Crystal & Symmetry & System & Theory & Remark & Formation energy [eV/atom] & measured \\
\hline
C₄HfNb₂Ta & P6̄m2, #187 & 1/1 superlattice & DFT-PBE & - & -0.55 & - \\
HfZrCN & P3m1 & 3 + 3 superlattice & DFT-r2SCAN & doubtful: it includes the strain energy of another functional's geometry & -1.42 & - \\
SSeTiW & P3m1, #156 & - & DFT-PBE & - & -0.48 & - \\
BFe & Cmcm, #63 & - & DFT-r2SCAN & doubtful: it includes the strain energy of another functional's geometry & -0.26 & BFe (Pnma): formation enthalpy = -71.2 kJ/mol (powder, 298 K) \\
CdS₂Te₂Zn₃ & P3m1, #156 & - & PET-OMat-S+D3(BJ) (machine-learned potential) & - & -0.49 & - \\
TaVNb2As2P2 & Pmn21 & 2 + 2 superlattice & DFT-PBEsol & - & -0.83 & - \\
S₂SeTeZr₂ & Cm, #8 & - & DFT (LDA) & doubtful: it includes the strain energy of another functional's geometry & -1.38 & - \\
AlCGaO & P3m1, #156 & - & PW91 & doubtful: it includes the strain energy of another functional's geometry & -0.77 & - \\